Calculated properties

r2SCAN run on C2 Ge1 P1 Ti4 (space group P6̄m2), uniaxially strained by +1% along [112̄0], zero transverse strain finished: density of states N(E) averaged over approximately E_F ± 0.2 eV = 0.381 states/eV per atom, strain energy = 1.219 meV atom⁻¹, axial stress under uniaxial loading (tensile positive) = 3.074 GPa
rSCAN run on Se2 Te4 W3 (space group P6̄m2) (remark: doubtful: it includes the strain energy of another functional's geometry) finished: ΔE_f = -0.23 eV per atom
PET-OMat-S (machine-learned potential) run on Au1 Mo3 (space group Pm3̄n) finished: longitudinal wave speed c_L in a polycrystal = 4.885 km/s, transverse sound velocity v_t of the polycrystalline aggregate = 1.999 km/s, elastic-constant Debye temperature T_D = 266.9 K
vdW-DF2 run on Br2 Hf1 Se1 (space group R3m) (remark: doubtful) finished: conduction-band effective mass = 2.25 m_e
SCAN run on ordered In₀.₅Al₀.₅P (space group P3m1), cell parameters taken from InAlAs₂ finished: hole effective mass m_h* harmonically averaged over directions = 0.268 m_e
PET-OMAD-S (machine-learned potential) run on Mo3CAs (space group Cmcm) finished: ΔE_f = -0.15 eV per atom
HSE06 run on FeSn2 (space group Fddd), spins ferromagnetic (remark: doubtful) finished: V/N = 20.3 A^3/atom; vs experimental value: FeSn2 (I4/mcm): volume 18.97 Å³/atom (diffraction)
r²SCAN0 run on Ba4 Ge4 Mg1 Sr3 (space group Pm) finished: computed smallest valence-to-conduction band gap at the same k-point = 1.282 eV
PBEsol run on La1 Na1 O6 Ti2 (space group P4/mmm) finished: V/N = 11.6 A^3/atom
PBEsol run on Mn3NbCd8 (space group P3m1), at 10 GPa finished: V/N = 17.3 A^3/atom
r2SCAN run on Ir3 La4 Zn1 (space group Pmm2), +1.5% uniaxial strain parallel to [100] finished: V/N = 24.8 A^3/atom
r²SCAN+SOC run on Ir1 O1 Sr6 (space group P3̄1m), -0.8% uniaxial strain parallel to [0001] finished: density of states N(E) averaged over approximately E_F ± 0.2 eV = 0.635 states/eV per atom, strain energy = 0.438 meV atom⁻¹, axial stress under uniaxial loading (tensile positive) = -0.478 GPa